DFT results

In experiments on YCrO3 (Pnma), the ordered moment is 2.45 μB (for Cr, at 12 K, by neutron diffraction, on a powder). DFT-PBE gives YCrO3 (space group Pnma) (-2% biaxial strain in the (100) plane) (remark: not the ground state) a hole mass (harmonic mean over directions) of 2.417 m_e, a largest spin moment on one atom of 2.745 μB, an energy relative to the unstrained cell of 8.798 meV/atom and a mean in-plane stress, positive in tension of -6.262 GPa. PBE+U predicts that Mg3 Mn1 O8 Si2 (space group P2_1/c) has a net magnetic moment of 0.36 μB per atom. MACE-MPA-0 (machine-learned potential) predicts that Pb2 Sn1 Ti12 Tl1 (space group P-6m2) has a volume of 18.4 Å³ per atom. In the lab, unstrained O4 Si1 Zr1 (zircon, tetragonal, I41/amd) shows a highest zone-centre phonon of 1008 cm⁻¹ (Raman spectroscopy). DFT-PBEsol gives O4 Si1 Zr1 (space group F-43m) (-1% (110) biaxial strain) (remark: without LO-TO splitting) a highest zone-center phonon frequency of 1056 cm⁻¹. PET-OMat-S (machine-learned potential) predicts that Al3 Nb1 Pt1 Ru4 Ti1 (space group Amm2) has a formation energy of -0.69 eV per atom. DFT-r2SCAN predicts that Br1 Cd1 Hg1 P1 (space group Pmm2) (at 6 GPa) has a theoretical band gap of 1.59 eV. In the lab, unstrained In6 O12 W1 (R-3) shows a = 9.494, c = 8.952 Å. DFT-PBEsol gives In6 O12 W1 (space group R-3) (+0.75% (0001) biaxial strain) a lattice constant a of 9.572 Å, a lattice constant c of 8.879 Å, a density of 7.529 g/cm³, a mean distance to the nearest neighbour of 2.027 Å, a shortest distance from W to its first shell of neighbours of 1.933 Å and a longest distance from W to its first shell of neighbours of 1.933 Å. DFT (LDA) gives Sc3LaB (space group Pm-3m) (on the lattice of Sc3LaN) a density of states within about 0.2 eV of the Fermi level of 1.198 states/eV per atom. DFT (LDA) gives O2 Sn1 Zn1 (space group P4/nmm) a hole mass (harmonic mean over directions) of 0.638 m_e. SCAN gives a sheet of HfSSe (+0.8% uniaxial strain along a shortest lattice vector) an ionization potential of 6.05 eV. rev-vdW-DF2 gives ordered Sn0.5Si1.5GeC (space group Pm) (at 15 GPa) a volume of 14.3 Å³ per atom. DFT-PBEsol gives a freestanding sheet of Se3 Zr1 (strained +0.8% along both in-plane axes) an ionization potential of 5.28 eV. When unstrained NaMgAs (P4/nmm) is measured, a = 4.422, c = 7.138 Å (diffraction). DFT-PBEsol predicts that NaMgAs (space group P4/nmm) (-1.5% biaxial strain in the (001) plane) has a lattice constant a of 4.316 Å, a lattice constant c of 7.191 Å, a density of 3.030 g/cm³, a mean distance to the nearest neighbour of 2.776 Å, a shortest distance from Na to its first shell of neighbours of 2.978 Å and a longest distance from Na to its first shell of neighbours of 3.608 Å. PBE+D3(BJ) gives ordered MoSe1.5Te0.5 (space group P3m1) (-1.5% (0001) biaxial strain) an energy relative to the unstrained cell of 6.382 meV/atom and a mean in-plane stress, positive in tension of -3.244 GPa. PBE+D3(BJ) gives V2TaMoS8 (space group P-6m2) a lattice constant a of 3.190 Å, a lattice constant c of 23.68 Å, a density of 5.056 g/cm³, a mean distance to the nearest neighbour of 2.393 Å, a shortest distance from S to its first shell of neighbours of 2.360 Å and a longest distance from S to its first shell of neighbours of 2.445 Å. DFT-r2SCAN predicts that Fe5Co2Pt2Ni (space group P4/mmm) (+1% uniaxial strain along [110]) has a net magnetic moment of 1.97 μB per atom. DFT-PBEsol predicts that C1 Ge1 Hf1 Sn1 (space group Pmm2) (remark: doubtful: it includes the strain energy of another functional's geometry) has a formation energy of 0.37 eV per atom. DFT-r2SCAN predicts that ordered Ni2Ge0.5Si0.5 (space group C2/m) has a density of states within about 0.2 eV of the Fermi level of 0.363 states/eV per atom. DFT-PBE gives Ge4 Mn2 Ni4 Sm1 (space group I-42m) a volume of 16.0 Å³ per atom. DFT-PBE gives zincblende Si0.5Ge0.5 a shear modulus (Hill average) of 56.21 GPa, a Young's modulus (Hill average) of 134.4 GPa, a Poisson's ratio (Hill average) of 0.196, a Vickers hardness (empirical estimate) of 8.488 GPa and a longitudinal speed of sound in a polycrystal of 6.266 km/s. As measured, Cu1 Zn1 (Pm-3m) has a formation enthalpy of -23 kJ/mol. DFT (LDA) predicts that Cu1 Zn1 (space group P4/mmm) has a formation energy of -0.11 eV per atom. rigid-ion Morse (force field) gives O4 Si1 Ti1 (space group I-4) a bulk modulus of 109 GPa. SevenNet-0 (machine-learned potential) predicts that Sn3GeSi2N8 (space group Pm) (+1.5% biaxial strain in the (001) plane, other dimensions held) has an energy relative to the unstrained cell of 5.100 meV/atom and a mean in-plane stress, positive in tension of 3.873 GPa. DFT-PBEsol gives wurtz-stannite Li2CdSnS4 (+2.4% (001) biaxial strain) a mean electron effective mass of 0.25 electron masses.